Calculated properties

With PW91, we obtain for monoclinic Hf2TiVO8 [Cm, monoclinic] a largest spin moment on one atom of 0.959 μB.
With PBE+U, we obtain for monoclinic CaTi2CrO7 [P21/m, monoclinic] a largest spin moment on one atom of 2.160 μB.
With HSE06, we obtain for rhombohedral InCrO3 [R3c, rhombohedral] ((11-20)-plane biaxial strain: +2%) a largest spin moment on one atom of 2.903 μB. Experimentally, unstrained InCrO3 (Pnma) has an ordered moment of 2.5 μB (for Cr, 1.5 K, neutron powder diffraction).
Calculations on monoclinic Mg2Cr2Ta2O9 [C2/c, monoclinic] with r2SCAN yield a largest spin moment on one atom of 3.700 μB.
Calculations on orthorhombic NaAgCr2F8 [Immm, orthorhombic] with r2SCAN+rVV10 yield a largest spin moment on one atom of 2.363 μB.
Calculations on LiNbO3-type MnSnO3 (at 2.5 GPa) with r2SCAN yield a largest spin moment on one atom of 4.513 μB.
Calculations on Li4Co3OF8 [Cm] (+2% biaxial strain in the (100) plane) with r2SCAN yield a largest spin moment on one atom of 2.626 μB, an energy relative to the unstrained cell of 4.255 meV/atom and a mean in-plane stress, positive in tension of 3.557 GPa.
With r2SCAN, we obtain for orthorhombic Mg2CoO3 [Immm, orthorhombic] a largest spin moment on one atom of 2.620 μB.
Calculations on alpha-VSO5 (ferromagnetic) with B3LYP yield a largest spin moment on one atom of 1.030 μB.
Calculations on orthorhombic CrNbS4 [Cmmm, orthorhombic] (ferromagnetic) with HSE06 yield a largest spin moment on one atom of 2.889 μB.
Calculations on trigonal Li4Cr5O12 [P-3, trigonal] with PBE+U yield a largest spin moment on one atom of 2.480 μB.
Calculations on orthorhombic Li2MnNiO4 [Imma, orthorhombic] with PBE+U yield a largest spin moment on one atom of 3.110 μB.
With PBE, we obtain for monoclinic ordered Cd0.5Zn0.5MnSe2 [Pm, monoclinic] ((100)-plane biaxial strain: +3%) a largest spin moment on one atom of 4.127 μB, an energy relative to the unstrained cell of 12.09 meV/atom and a mean in-plane stress, positive in tension of 2.520 GPa.
Calculations on tetragonal EuPd2As2 [P4/mmm, tetragonal] with LDA yield a largest spin moment on one atom of 6.669 μB.
With r2SCAN, we obtain for Sr2Mn2O5 [Pbam] (-0.75% biaxial strain in the (010) plane) (remark: not the ground state) a largest spin moment on one atom of 3.632 μB, an energy relative to the unstrained cell of 1.343 meV/atom and a mean in-plane stress, positive in tension of -1.942 GPa. Experimentally, Sr2Mn2O5 (Pbam) has an ordered moment of 3.44 μB (for Mn, at 20 K, by neutron diffraction, on a powder).
Calculations on orthorhombic FeGaF5 [Cmcm, orthorhombic] with PBE+U yield a largest spin moment on one atom of 3.790 μB.
With AM05, we obtain for Mo4AlS8 [F-43m] (at 4.5 GPa) (remark: doubtful: the smearing may have much effect on the result) a largest spin moment on one atom of 0.006 μB.
Calculations on hexagonal Co6CrGe6 [P6/mmm, hexagonal] with PBE yield a largest spin moment on one atom of 3.260 μB.
Calculations on γ-MnSe with PBE0 (remark: not the ground state) yield a largest spin moment on one atom of 4.556 μB.
Calculations on trigonal Li4V5O12 [P-3, trigonal] with r2SCAN yield a largest spin moment on one atom of 1.730 μB.
With HSE06, we obtain for orthorhombic Fe3SSe2 [Cmcm, orthorhombic] (keeping the Cu3SSe2 lattice) a largest spin moment on one atom of 3.250 μB.
Calculations on MnBr2 [C2/m] with LDA yield a largest spin moment on one atom of 4.481 μB. Experiment gives MnBr2 (trigonal, P-3m1) an ordered moment of 5 μB (for Mn, 1.35 K).
With PBEsol, we obtain for HfZr2VO8 [P-4m2] a largest spin moment on one atom of 1.052 μB.
Calculations on orthorhombic ordered Ba0.5Ca0.5RuO3 [Imm2, orthorhombic] with HSEsol yield a largest spin moment on one atom of 1.133 μB.
With PBE, we obtain for monoclinic NbTi3O8 [C2/m, monoclinic] ((001) plane strained biaxially by +1.5%, remaining dimensions unchanged) a largest spin moment on one atom of 0.201 μB, an energy relative to the unstrained cell of 6.757 meV/atom and a mean in-plane stress, positive in tension of 6.875 GPa.
Calculations on monoclinic TiVO4 [P21/c, monoclinic] with LDA yield a largest spin moment on one atom of 0.801 μB.
With B3LYP, we obtain for wolframite-type NiWO4 (+3% [100] uniaxial strain) (remark: not the ground state) a largest spin moment on one atom of 1.691 μB. In experiments on unstrained NiWO4 (P2/c), the ordered moment is 2.25 μB (single crystal, for Ni, single-crystal neutron diffraction).
With r2SCAN, we obtain for monoclinic Mn3NiAs2O9 [C2, monoclinic] a largest spin moment on one atom of 4.530 μB.
Calculations on YCoFeO4 [P-1] with r2SCAN yield a largest spin moment on one atom of 4.000 μB.
With PBE, we obtain for cubic Ni [Fm-3m, cubic] (spins antiparallel between neighbouring (001) planes) a largest spin moment on one atom of 0.000 μB. Experimentally, Ni (Fm-3m) has an ordered moment of 0.62 μB (for Ni, neutron scattering).
With HSE06, we obtain for tetragonal PrBi2O4Cl [P4/mmm, tetragonal] a largest spin moment on one atom of 1.804 μB.
Calculations on TiNbFe4 [P3m1] with PBE yield a largest spin moment on one atom of 1.680 μB.